K₄Fe₁₃O₂₁ in C2/m
functional: r2SCAN+U
volume: 13 Å³ per atom

KZn4Sb3 in P4/mmm
functional: r2SCAN+rVV10
volume: 26 Å³ per atom

Ba₂SiP₄ in I4̄2d
functional: r2SCAN+rVV10
volume: 26 Å³ per atom

Mn₂BeAs₂ in P4₂/nmc
functional: r2SCAN
volume: 18 Å³ per atom

Zn₂Pt₃O₈ in R3̄m
functional: PBE
volume: 12 Å³ per atom

Y₂Pd₂In in P4/mbm
functional: r2SCAN
volume: 22 Å³ per atom

Ca₂PtZn in Pmn2₁
functional: r2SCAN
volume: 24 Å³ per atom

CdTe₂ in P4̄2₁m
functional: r2SCAN+rVV10
volume: 33 Å³ per atom

BPS₄ in I222
functional: HSE06
volume: 28 Å³ per atom

ScIr₃B₂ in P6/mmm
functional: PBE
volume: 14 Å³ per atom

K₄Ru₃Cl₁₂ in R3̄m
functional: r2SCAN+rVV10
volume: 24 Å³ per atom

LiP in P2₁/c
functional: r2SCAN
volume: 16 Å³ per atom
lab value: volume = 15.58 Å³/atom (diffraction)

CoNbTe₂ in P2₁/c
functional: r2SCAN+rVV10
volume: 23 Å³ per atom
lab value: volume = 22.37 Å³/atom (298 K, diffraction)

Tl₉CeTe₆ in I4/m
functional: r2SCAN
volume: 34 Å³ per atom

TaI₃Br in C2
functional: r2SCAN+rVV10
volume: 35 Å³ per atom

Cu₂NiAlO₄ in P2/m
functional: r2SCAN+U
volume: 10 Å³ per atom

Ta₂B in Cmcm
functional: PBE
volume: 14 Å³ per atom
lab value: Ta2B (I4/mcm): volume = 13.56 Å³/atom (diffraction)

CoBe4Al in F-43m
functional: r2SCAN
volume: 9 Å³ per atom

Cs₂Ba₂Cu₃F₁₂ in C2/m
functional: PBE
volume: 17 Å³ per atom

RbLiHfF₆ in F4̄3m
functional: r2SCAN+rVV10
volume: 15 Å³ per atom

Cs₂Hf₆O₁₃ in C2/m
functional: r2SCANh
volume: 16 Å³ per atom

La₂PBr₂ in R3̄m
functional: r2SCAN+rVV10
volume: 31 Å³ per atom

Mn₃Fe₃GeP₂ in P6̄2m
functional: PBE
volume: 12 Å³ per atom

Ta₃Cr₃BeP₂ in P6̄2m
functional: r2SCAN
volume: 13 Å³ per atom